First-principles data

NbN in P63mc, hexagonal | GGA-PBE | density of states within about 0.2 eV of the Fermi energy: 0.300 states/eV per atom | avg. Fermi velocity v_F: 3.247 10⁵ m/s | arithmetic mean of the Voigt and Reuss shear moduli: 50.45 GPa | Hill Young's modulus E_H: 140.9 GPa | energy relative to the WC-type phase: 380.7 meV atom⁻¹ | Poisson's ratio (Hill): 0.396 [measured: NbN (hexagonal epsilon, P63/mmc): shear modulus 201 GPa (ceramic, 300 K, ultrasonic measurements); NbN (hexagonal epsilon-NbN, P63/mmc): Poisson's ratio 0.272 (ceramic, 300 K, ultrasonic interferometry); NbN (ε, hexagonal, P63/mmc): Young's modulus 480 GPa]
L12-ordered PdFe3 | GGA-PBE | density of states within about 0.2 eV of the Fermi energy: 1.131 states/eV per atom | avg. Fermi velocity v_F: 3.057 10⁵ m/s | spin polarisation of the electronic states near the Fermi level: -74.43 % | largest single-site spin moment (m_max): 2.766 μB
PtPd2CoSi4 in Pm, monoclinic | GGA-PBE | density of states within about 0.2 eV of the Fermi energy: 0.244 states/eV per atom
Ag2IBr in P4/mmm | RPBE (remark: doubtful) | density of states within about 0.2 eV of the Fermi energy: 0.041 states/eV per atom
PbSnPBi in R3m, rhombohedral | LAK | density of states within about 0.2 eV of the Fermi energy: 0.450 states/eV per atom | avg. Fermi velocity v_F: 7.234 10⁵ m/s
Mo2CoS4 in C2/m, monoclinic | GGA-PBEsol | density of states within about 0.2 eV of the Fermi energy: 0.521 states/eV per atom
AgCu3Pd2Sn2 in R3m, rhombohedral | GGA-PBEsol | density of states within about 0.2 eV of the Fermi energy: 0.330 states/eV per atom
CoNiGeSi in Pm, +1% uniaxial strain along [001] | GGA-PBE | density of states within about 0.2 eV of the Fermi energy: 0.364 states/eV per atom | strain-induced change in total energy: 0.620 meV atom⁻¹ | uniaxial stress (+ tensile, − compressive): 1.620 GPa